- CdZnSSe in P6_3mc, +1% biaxial strain in the (10-10) plane: Stillinger-Weber (force field) atomic volume 24.1 Å3/atom
- MgHgZn2TeSe3 in Cm, Cm order with 67% unlike pairs: PET-OMAD-S+D3(BJ) (machine-learned potential) atomic volume 25.3 Å3/atom
- In3AlSb4 in Fmm2: SCAN0 theoretical VBM–CBM gap 1.43 eV
- UAuGa in P6_3/mmc: r²SCAN DOS near EF (about ±0.2 eV) 0.667 states/eV per atom, spin polarization near EF 46.55 %, largest local magnetic moment (spin contribution) 2.509 Bohr magnetons
- Rh3Li2 in R-3m: optPBE-vdW DOS near EF (about ±0.2 eV) 0.991 states/eV per atom
- TiMoTaO6 in P-31c: r²SCAN (remark: doubtful) harmonic mean of the directional hole effective masses 2.178 m_e
- Ti2VMoS8 in Pmm2: r2SCAN+rVV10 DOS near EF (about ±0.4 eV) 0.382 states/eV per atom
- NpGa3 in P4/mmm: r²SCAN (remark: not the ground state) DOS near EF (about ±0.4 eV) 0.908 states/eV per atom, largest local magnetic moment (spin contribution) 3.561 Bohr magnetons; vs expt.: NpGa3 (Pm-3m): ordered moment = 1.56 μB (polycrystal, for Np, 237Np Mössbauer hyperfine field)
- SrCa5Se6 in C2/m: GGA-PBEsol atomic volume 26.1 Å3/atom
- Cr2OSBr2 in Pmmn: PBE0 largest local magnetic moment (spin contribution) 2.794 Bohr magnetons
- Fe4Co4SiGe3 in Pm: GGA-PBEsol unit-cell parameter a 4.907 Å, b-axis length 3.816 Å, unit-cell edge length c 7.188 Å, density ρ 8.701 g/cm³, ⟨dNN⟩ 2.365 Å
- GeSi8C in R3m: PET-OMat-S (machine-learned potential) frequency of the lowest Γ-point optical mode (negative values denote imaginary frequencies) 72.90 cm⁻¹